First-principles data

According to DFT-PBE, tetragonal WO3 (space group P4/ncc) (remark: without LO-TO splitting) has a top optical phonon of 1039 cm-1.
According to PBEsol0, AlNbO<sub>4</sub> (space group P-4m2) has a theoretical band gap of 4.34 eV.
According to AM05, Ni (space group Fm-3m) has an elastic constant C12 of 187.6 GPa, an elastic constant C44 of 159.7 GPa, a largest spin moment on one atom of 0.680 μB, a Poisson's ratio (Hill average) of 0.289, a longitudinal speed of sound in a polycrystal of 6.411 km/s and a transverse speed of sound in a polycrystal of 3.492 km/s. When it is measured, the C12 is 147.3 GPa (cubic, single crystal, 298 K), the C44 is 131.7 GPa (0 K), the ordered moment is 0.6 μB (for Ni, reduced to saturation at 0 K), the Poisson's ratio is 0.31 (fcc), the longitudinal speed of sound is 5.6 km/s (isotropic) and the transverse speed of sound is 3 km/s (isotropic).
At the r²SCAN+D3(BJ) level, ordered In<sub>0.5</sub>Ga<sub>0.5</sub>Se<sub>0.75</sub>Te<sub>0.25</sub> (space group P3m1) ((0001) biaxial strain, ε = -1.6%) shows a volume of 27.9 Å³/atom.
According to PBE+D3(BJ), MgCdZnO3 (space group P3m1) (-1.5% uniaxial strain along [1-100]) has a volume of 10.9 Å³/atom.
At the rev-vdW-DF2 level, WMoSe4 (space group P-6m2) (remark: without LO-TO splitting) shows a top optical phonon of 343 cm-1.
At the DFT-PBEsol level, BaMgS<sub>2</sub> (space group R-3m) shows a bulk modulus of 58 GPa.
According to DFT-PBEsol, ordered CdSe<sub>0.8</sub>Te<sub>0.2</sub> (space group I-4m2) has a hole mass (harmonic mean over directions) of 0.120 m_e.
According to DFT-PBEsol, Ba<sub>2</sub>Zr<sub>2</sub>Pt<sub>3</sub>O<sub>8</sub> (space group I4/mmm) (in the Ba<sub>2</sub>Zr<sub>2</sub>Ni<sub>3</sub>O<sub>8</sub> lattice) has a density of states within about 0.4 eV of the Fermi level of 0.417 states/eV per atom.
At the HSE06@PBE level, Ba2LaRuO6 (space group P-1) (-1% uniaxial strain along [100]) shows a net moment of 0.30 μB/atom.
At the DFT (LDA) level, ordered Cd<sub>0.5</sub>Zn<sub>0.5</sub>S<sub>0.5</sub>Se<sub>0.5</sub> (space group P3m1) ((11-20) biaxial strain, ε = +3%) shows a theoretical smallest direct gap of 0.359 eV. In the lab, Cd0.5Zn0.5S0.5Se0.5 (wurtzite, P63mc) shows a band gap of 2.45 eV (film, 300 K, optical transmission).
At the DFT-PBE level, La<sub>2</sub>YLuO<sub>6</sub> (space group Pm) (under uniaxial strain of -2.4% in the [010] direction) (remark: doubtful) shows a mean electron mass of 1.35 m_e.
At the PBE+rVV10L level, cinnabar-type HgO (space group P3<sub>1</sub>21) shows a mean electron mass of 1.86 m_e.
At the MACE-MPA-0 (machine-learned potential) level, CoAgAl<sub>2</sub> (space group P4/mmm) (remark: not the ground state) shows a volume of 14.0 Å³/atom.
According to DFT-PBE, beta-PbO<sub>2</sub> (under uniaxial strain of +1.6% in the [110] direction) has a volume of 15.0 Å³/atom. Experiment gives unstrained PbO2 (P42/mnm) a volume of 13.88 Å³/atom (diffraction).
At the DFT-PBEsol level, ordered Sc<sub>0.5</sub>Al<sub>0.5</sub>N (space group P3m1) (in the InAlN<sub>2</sub> lattice) shows a hole mass (harmonic mean over directions) of 2.306 m_e.
At the DFT-r2SCAN level, hcp Er (remark: not the ground state) shows a theoretical band gap of 0.00 eV. Experiment gives it a band gap of 0 eV (a metal, no gap).
At the DFT-PBE level, ordered W<sub>0.5</sub>Mo<sub>0.5</sub>N (space group Pmm2) ((010) biaxial strain, ε = +4.5%) shows a lattice constant a of 3.000 Å, a lattice constant b of 2.803 Å, a lattice constant c of 5.204 Å, a density of 11.68 g/cm³, a mean distance to the nearest neighbour of 2.206 Å and a shortest distance from N to its first shell of neighbours of 2.185 Å.
According to GFN1-xTB (tight binding), InGa3As4 (space group Amm2) has a volume of 24.3 Å³/atom.
According to r²SCAN+SOC, ordered CaSn<sub>0.5</sub>Ge<sub>0.5</sub>F<sub>4</sub> (space group P4mm) has a theoretical smallest direct gap of 4.144 eV.
At the PW91 level, RhCo (space group R-3m) (+3.6% biaxial strain in the (11-20) plane) shows a net moment of 1.19 μB/atom.
At the DFT-PBEsol level, Al<sub>3</sub>PAsSb (space group P3m1) (remark: doubtful) shows a mean electronic relative permittivity of 10.16 and a long-wavelength refractive index (mean over directions) of 3.187.
According to r²SCAN+rVV10, ordered W<sub>0.5</sub>Mo<sub>0.5</sub>S<sub>2</sub> (space group P-6m2) has an elastic constant C33 of 48.57 GPa, an elastic constant C44 of 15.74 GPa and a Poisson's ratio (Hill average) of 0.216.
According to DFT-PBEsol, HfNb3O8 (space group Cmmm) (+0.8% uniaxial strain along [100]) (remark: doubtful: the cell may not be fully relaxed) has a shortest distance from Nb to its first shell of neighbours of 2.024 Å.
According to PET-OMat-S (machine-learned potential), β-Si3N4 (space group P63/m) (+2.25% biaxial strain in the (0001) plane) has a volume of 11.0 Å³/atom. When unstrained Si3N4 (P63/m) is measured, the volume is 10.39 Å³/atom (200 K, diffraction).
At the DFT-PBE level, Pb2ZrTiO6 (space group P4mm) (-3% uniaxial strain along [110], other dimensions held) shows a hole mass (harmonic mean over directions) of 0.529 m_e, an energy relative to the unstrained cell of 9.727 meV/atom and a uniaxial stress, positive in tension of -7.059 GPa.
At the SCAN level, ordered KCl<sub>0.5</sub>Br<sub>0.5</sub> (space group P4/mmm) (at 1.5 gigapascals) shows a mean electron mass of 0.40 m_e.
According to DFT-PBEsol, LuNbO4 (space group P-4m2) (remark: without LO-TO splitting) has a top optical phonon of 643 cm-1.
According to MACE-MPA-0 (machine-learned potential), rhombohedral KNbO<sub>3</sub> has a shear modulus (Hill average) of 29.19 GPa, a Young's modulus (Hill average) of 79.45 GPa, an elastic constant C11 of 177.6 GPa, an elastic constant C12 of 67.24 GPa, an elastic constant C13 of 44.93 GPa and an elastic constant C33 of 187.8 GPa.
At the DFT-r2SCAN level, WSO<sub>6</sub> (space group P4mm) (remark: doubtful: the cell is unstable against strain in DFT) shows an elastic constant C11 of 419.4 GPa, an elastic constant C12 of 150.8 GPa, an elastic constant C13 of 45.77 GPa, an elastic constant C33 of 90.90 GPa and an elastic constant C44 of 40.51 GPa.
According to DFT-PBE, Mn3GaN (space group Pm-3m) has a density of states within about 0.2 eV of the Fermi level of 0.637 states/eV per atom, a spin polarisation near the Fermi level of -27.49 % and a largest spin moment on one atom of 0.948 μB. Experimentally, it has an ordered moment of 2.34 μB (cubic, for Mn, 4.2 K).
At the DFT-PBE level, MgZn2S2Se (space group P3m1) shows a bulk modulus of 60 GPa.